DFT results

Task: estimate the HSE06 result for CaZrWO6 [P312].
Answer: volume 13.6 Å³/atom

Q: What does WC give for Ga2S2Te [Immm]?
A: The volume is 22.9 Å³/atom.

Task: estimate the PET-OMat-S (machine-learned potential) result for Cu4PtRh3 [P2/m] (at p = 12 GPa).
Answer: volume 12.6 Å³/atom

As measured, Ni2Y (Fd-3m) has a volume of 15.26 Å³/atom (diffraction).
Q: What does r²SCAN give for MgCu2-type Ni2Y?
A: The volume is 15.1 Å³/atom.

Experimentally, TiNi (P21/m) at ambient pressure has a volume of 13.64 Å³/atom (diffraction).
Task: estimate the BEEF-vdW result for B2 TiNi (at p = 16 GPa).
Answer: volume 12.6 Å³/atom

Task: estimate the PET-OMat-S (machine-learned potential) result for VAg3 [Pm-3m].
Answer: volume 17.6 Å³/atom

Task: estimate the r²SCAN result for Y2FeCoGe4 [C2] (+0.75% biaxial strain in the (001) plane).
Answer: volume 17.8 Å³/atom

When SbPOCl8 (Pnma) at ambient pressure is measured, the volume is 26.86 Å³/atom (diffraction).
Q: What does PET-OMat-S+D3(BJ) (machine-learned potential) give for SbPOCl8 [Pnma] (at 1 GPa)?
A: The volume is 24.5 Å³/atom.

Q: What does PET-MAD-S 1.6 (machine-learned potential) give for Cu2C3S3 [P-1] (at p = 9 GPa)?
A: The volume is 12.3 Å³/atom.

Q: What does r²SCAN give for Ga3CuAgNi3 [Pmm2]?
A: The volume is 13.0 Å³/atom.

Task: estimate the r²SCAN result for PbGe3 [P-4m2].
Answer: volume 27.1 Å³/atom

Q: What does r²SCAN give for Ni3Cu [Pmm2]?
A: The volume is 10.7 Å³/atom.